First-principles data

formula & symmetry & system & experiment & functional & remark & result \\
\hline
Fe$_3$RhN & Pm-3m & - & - & DFT-PBE & doubtful & heat of formation -0.11 eV per atom \\
MgCd$_4$Zn$_3$O$_8$ & Pm & ε_[001] = +1.2%, uniaxial & - & DFT (LDA) & - & CBM effective mass 0.09 m_e \\
Ga$_2$Al$_2$PAs$_3$ & P-4m2 & biaxial ε$_∥$ = -1%, (001) plane & - & DFT-r2SCAN & - & softest optical mode frequency at q = 0 (negative if unstable) 75.65 cm^-1; average electronic part of the relative permittivity 9.285; mean long-wavelength refractive index 3.047 \\
Sc4GaN5 & C2/m & +1% biaxial strain in the (100) plane & - & DFT-PBE & - & lattice constant a 10.46 Å; b-axis length 3.198 Å; lattice constant c 7.815 Å; mass per unit volume 4.660 g cm⁻³; mean NN distance 2.235 Å; shortest Ga nearest-neighbour distance 2.227 Å \\
VAu$_7$ & Fm-3m & - & - & PET-OMat-S (machine-learned potential) & - & B$_0$ 131 GPa \\
zincblende cadmium sulfide & - & - & band gap 2.41 eV (cubic) & PBE0 & - & calculated lowest direct band-gap energy E$_{dir}$ 2.615 eV \\
FePt$_2$Cu & P4/mmm & - & - & WC & not the ground state & mean density of states in a window of roughly ±0.2 eV centred on E$_F$ 0.746 states/eV per atom; Fermi-surface average of v$_F$ 3.744 10⁵ m/s; spin polarisation near the Fermi level -58.65 %; maximum spin magnetic moment on a single atom 3.151 Bohr magnetons \\
Fe6PtPd5 & P4/mmm & - & - & EAM (force field) & - & softest optical mode frequency at q = 0 (negative if unstable) 39.29 cm^-1 \\
hcp copper & P6$_3$/mmc & - & Cu (Fm-3m): volume 11.83 Å³/atom (diffraction) & DFT-PBE & - & average volume per atom 12.1 A^3/atom \\
Al$_2$Se$_2$ClBr & Pmm2 & - & - & PBEsol+D3(BJ) & - & softest optical mode frequency at q = 0 (negative if unstable) 56.97 cm^-1 \\
cesium oxide & Pnnm & - & - & SevenNet-l3i5+D3(BJ) (machine-learned potential) & doubtful: it relaxed to a cell whose proportions differ from the given one's by over 8% & energy difference ΔE with respect to the R-3m phase 59.22 meV atom⁻¹ \\
PbSiCl$_6$ & C2 & ε_[100] = -1.2%, uniaxial & - & PBE+D3(BJ) & - & harmonic mean of the directional hole effective masses 2.391 m_e; energy difference ΔE with respect to the unstrained lattice 0.253 meV atom⁻¹; σ (uniaxial, tension positive) -0.188 GPa \\
Mo$_2$SeTe$_3$ & P3m1 & ε_[0001] = -3%, uniaxial & - & rev-vdW-DF2 & - & average volume per atom 23.5 A^3/atom \\
Ga$_4$As$_3$Bi & Pmm2 & - & - & DFT-r2SCAN & - & average volume per atom 24.8 A^3/atom \\
Ti$_2$BiAlO$_6$ & P4/mmm & - & - & DFT-r2SCAN & - & lattice constant a 3.909 Å; lattice constant c 7.796 Å; mass per unit volume 5.962 g cm⁻³; mean NN distance 2.101 Å; shortest Ti nearest-neighbour distance 1.923 Å; longest Ti–neighbour distance in the first coordination sphere 1.975 Å \\
NaH & Fm-3m & - & volume 14.53 Å³/atom (diffraction) & DFT-PBE & - & average volume per atom 14.1 A^3/atom \\
NbNO$_5$ & P4/nmm & - & - & DFT-PBEsol & doubtful & CBM effective mass 0.71 m_e \\
Ba$_3$SnTi$_2$O$_9$ & P4/mmm & biaxial ε$_∥$ = +0.5%, (100) plane & - & r²SCAN+D3(BJ)-ATM & - & calculated VBM–CBM gap 2.20 eV \\
RhCu & Cmmm & external pressure of 3 GPa & - & DFT-PBE & - & average volume per atom 13.2 A^3/atom \\
TaCu$_5$ & P6$_3$22 & - & - & PET-MAD-S 1.6 (machine-learned potential) & - & single-crystal elastic constant C44 40.78 GPa; polycrystalline Poisson's ratio ν (Hill average) 0.337; polycrystalline P-wave velocity 4.704 km/s; v$_t$ (polycrystal) 2.333 km/s; Θ$_D$ (elastic) 334.3 K \\
WMoO$_6$ & Pm & biaxial ε$_∥$ = +2.4%, (001) plane & - & rev-vdW-DF2 & doubtful & CBM effective mass 1.08 m_e \\
CrGaS$_2$Br$_2$ & - & two-dimensional crystal & - & DFT-PBEsol & - & magnetization M 0.50 μB per atom \\
BaFe$_2$P$_2$I$_2$ & Immm & - & - & PBEsol+U & - & calculated VBM–CBM gap 0.00 eV \\
Ni$_2$Al$_5$ & R-3m & biaxial ε$_∥$ = +1.6%, (0001) plane & - & DFT-PBE & - & mean density of states in a window of roughly ±0.2 eV centred on E$_F$ 0.393 states/eV per atom \\
SnO2 & P42/nmc & - & SnO2 (phase not stated): band gap 3.5 eV (before swift heavy ion irradiation) & vdW-DF-cx & - & calculated VBM–CBM gap 0.50 eV \\
BiIn$_3$O$_6$ & R3 & +2% biaxial strain parallel to (0001), zero out-of-plane strain & - & DFT (LDA) & - & calculated lowest direct band-gap energy E$_{dir}$ 2.147 eV \\
LiAg$_7$O$_4$ & C2/m & - & - & DFT-PBEsol & - & softest optical mode frequency at q = 0 (negative if unstable) -47.32 cm^-1 \\
CdZnSeTe & P3m1 & in the MgZnSeTe lattice & - & GW (G0W0 from PBE) & - & calculated lowest direct band-gap energy E$_{dir}$ 1.596 eV \\
NbW$_3$S$_8$ & Pmm2 & external pressure of 8 GPa & - & rSCAN & - & mean density of states in a window of roughly ±0.4 eV centred on E$_F$ 0.210 states/eV per atom \\
BaPdF4 & I4/mcm & - & - & DFT-PBE & - & average volume per atom 18.1 A^3/atom \\
GaAl$_2$As$_3$ & P3m1 & biaxial ε$_∥$ = +1%, (0001) plane & - & revPBE+D3(BJ) & - & energy difference ΔE with respect to the unstrained lattice 2.226 meV atom⁻¹; avg. in-plane stress (+ = tension) 1.611 GPa \\
Cu$_4$InGa$_3$O$_8$ & P-3m1 & - & - & CHGNet 0.3.0 (machine-learned potential) & - & average volume per atom 12.1 A^3/atom \\